Simulation summary

Task: estimate the HSE06 result for Zn₅CdGeO₈ (Immm) (using the Zn₅CdSnO₈ cell parameters).
Answer: onset of strong absorption (10 per μm) 4.393 eV, reflectance at 589 nm 10.62 %, refractive index at 589 nm 1.967, extinction coefficient at 589 nm 0.000, refractive index at 193 nm 2.195 and extinction coefficient at 193 nm 0.502

Task: estimate the PET-OMat-S (machine-learned potential) result for Sr₅Se₂S₂Te (Immm).
Answer: lowest optical phonon at the zone centre (negative if imaginary) 56.17 cm⁻¹

Q: What does HSE06+D3(BJ) give for 1T-TaS₂ (-2.25% axial strain along [11-20] at fixed cross-section)?
A: The calculated band gap is 0.00 eV.

Q: What does r2SCAN give for the chromium platinum fluoride CrPtF₆ (P-1) (↑↓↑↓ spin stacking of (001) planes) (remark: doubtful: the run may have ended in a false, metastable or unconverged electronic or spin state)?
A: The largest spin moment on one atom is 2.761 μB.

Task: estimate the r2SCAN+D3(BJ) result for C₁₄H₁₂O₈S₄ (P-1) (under biaxial strain of -2% in the (001) plane).
Answer: calculated smallest direct gap 0.827 eV

Measurements on Mn4N (Pm-3m) find a net moment of 0.22 μB/atom (on a bulk sample).
Task: estimate the r2SCAN+SOC result for the manganese nitride Mn₄N (Pm-3m).
Answer: net magnetic moment 2.19 μB per atom

Task: estimate the r2SCAN result for intermetallic NiCu₈In₅ (Amm2).
Answer: volume 14.9 Å³ per atom

Experiment gives unstrained Ni (Fm-3m) an ordered moment of 0.62 μB (for Ni, neutron scattering).
Task: estimate the LDA result for hexagonal close-packed Ni (-3% biaxial (10-10) strain at constant perpendicular cell length).
Answer: density of states within about 0.2 eV of the Fermi level 1.844 states/eV per atom, mean Fermi velocity 2.054 10⁵ m/s, spin polarisation near the Fermi level -81.48 %, largest spin moment on one atom 0.596 μB, energy relative to the unstrained cell 36.85 meV/atom and mean in-plane stress, positive in tension -20.77 GPa

Task: estimate the MACE-MPA-0 (machine-learned potential) result for AlIn3Ge4O14 (R-3m).
Answer: formation energy -1.85 eV per atom

Q: What does SCAN+rVV10 give for Cu₂CaSiTe₄ (I-42m)?
A: The volume is 28.9 Å³ per atom.

Task: estimate the DD-r2SCANH result for VNO₂F₆ (Cmmm) (at p = 1 GPa).
Answer: calculated smallest direct gap 7.627 eV

Task: estimate the PET-OMAD-S (machine-learned potential) result for In2Al6Sb5As3 (P3m1) (-1.5% biaxial strain in the (0001) plane).
Answer: volume 27.4 Å³ per atom